## Al1 As1 In6 P6 (P1, no. 1)
r²SCAN+rVV10 results
calculated maximum gap around the Fermi energy: 1.183 eV
calculated energy gap between occupied and unoccupied states: 1.183 eV

## potassium trivanadate (KV3O8) (P2_1/m, no. 11), barium at the potassium position, 1/4 substitution
r²SCAN0 results
remark: doubtful
calculated maximum gap around the Fermi energy: 2.721 eV
calculated energy gap between occupied and unoccupied states: 2.721 eV
measured: undoped KV3O8 (P21/m): band gap 1.91 eV (powder, diffuse reflectance)

## C1 Co2 Hf1 Si1 (Cmcm, no. 63), neutral hafnium on the cobalt site, 30-site supercell, all Δμ = 0 relative to the elemental phases
PBEsol results
E_form: 2.12 eV

## Mg-Pd-Zn compound Mg5PdZn2 (Fmmm, no. 69), neutral magnesium-site vacancy (6-fold site), 32-site supercell, all Δμ = 0 relative to the elemental phases
LDA results
E_form: 0.64 eV

## silver cadmium aluminum sulfide AgCd2AlS4 (I-42m, no. 121), (100) face, 8.6 Å slab
HSE06 results
calculated band gap E_g: 2.33 eV

## nickel zinc silicide Ni8ZnSi2 (Immm, no. 71)
MACE-MPA-0 (machine-learned potential) results
average volume per atom: 11.4 A^3/atom

## Mg-Hf-Ni compound MgHfNi (P-62m, no. 189)
r2SCAN results
DOS near E_F (about ±0.4 eV): 0.752 states/eV per atom

## Ca2Au6Sb, (10-10) film, about 11 Å thick (on the ordered crystal's own axes), with Cu for the outermost Au
HSE06 results
work function: 3.39 eV

## SrZrO3 (C2/c), (010) surface, 10.0 Å film
r²SCAN+D3(BJ) results
ionization potential (IP): 4.73 eV

## Zr-Zn-Pd-Ag compound Zr4ZnPd17Ag2 (I4mm, no. 107)
r²SCAN+SOC results
DOS near E_F (about ±0.4 eV): 0.343 states/eV per atom

## Ca2 Cu4 Ge1 Si1 (P-3m1, no. 164), (10-10) face, 3.5 Å slab
PBEsol results
calculated band gap E_g: 0.00 eV

## SrI2 (R-3m), sheet, 2 layers
HSE06+D3 results
calculated minimum vertical band gap: 5.338 eV
reciprocal of the direction-averaged inverse hole effective mass: 3.665 m_0

## Cd3Se2Te (Fdd2)
HSE06 results
calculated band gap E_g: 1.39 eV

## Ba-Ca-Mg-Sn compound BaCa2Mg2Sn2 (R-3m, no. 166)
r2SCAN results
lattice parameter a: 5.084 Å
c-axis lattice parameter: 29.20 Å

## 4H-zinc sulphide (P6_3mc, no. 186), carbon at the sulfur position (site 1 of 2), 1/16 substitution
HSE06 results
remark: doubtful: it includes the strain energy of another functional's geometry
substitutional energy: 6.94 eV

## Zr2Ni2Sn (P42/mnm)
PBEsol results
average volume per atom: 16.6 A^3/atom
measured: Zr2Ni2Sn (P4/mbm): volume 17.05 Å³/atom (diffraction)